When FeCo₂Pt (space group Cm) (uniaxial [001] strain of -1.5%) is calculated with DFT (PBE), the magnetic moment per atom is 1.6 μB/atom.
When Mg₂CdZn₂Se₅ (space group Imm2) is calculated with DFT (r2SCAN), the formation energy from the elements is -1.1 eV per atom.
We ran MACE-MPA-0 (machine-learned potential) on BaSnO₃ (space group R3̄) and found that its atomic volume is 17 Å3/atom. In the lab, BaSnO3 (Pm-3m) shows a volume of 13.87 Å³/atom (diffraction).
When In2GaAlO6 (space group P-6m2) is calculated with rSCAN, the computed minimum direct band gap is 2.748 eV.
When WSiC₂ (space group P3m1) ((0001) plane strained biaxially by +2.25%) is calculated with DFT (PBEsol), the relative change in the (0001) interplanar spacing is -1.140 %.
When GaB₇N₄As₄ (space group Pmm2) (constrained to the GaB₇N₄P₄ lattice) is calculated with rev-vdW-DF2, the N(E) within ~0.4 eV of EF is 0.035 states/eV per atom.
We ran DFT (PBEsol) on HfTiS₄ (space group I4̄m2) and found that its computed bandgap is 0.0 eV.
We ran PBE+U on Co₂Ga₂SiO₈ (space group C2/m) and found that its atomic volume is 10 Å3/atom.